DFT results

* Te-I, -2.25% strain applied along the [11-20] axis: DFT-PBE (remark: without LO-TO splitting) top optical phonon 129 cm-1; vs expt.: unstrained Te (P3221): highest zone-centre phonon = 142 cm⁻¹ (Raman)
* TiSiO4 (C2), +1.5% strain applied along the [001] axis: DFT (r2SCAN) energy relative to the unstrained cell 0.515 meV/atom, uniaxial stress, positive in tension 0.609 GPa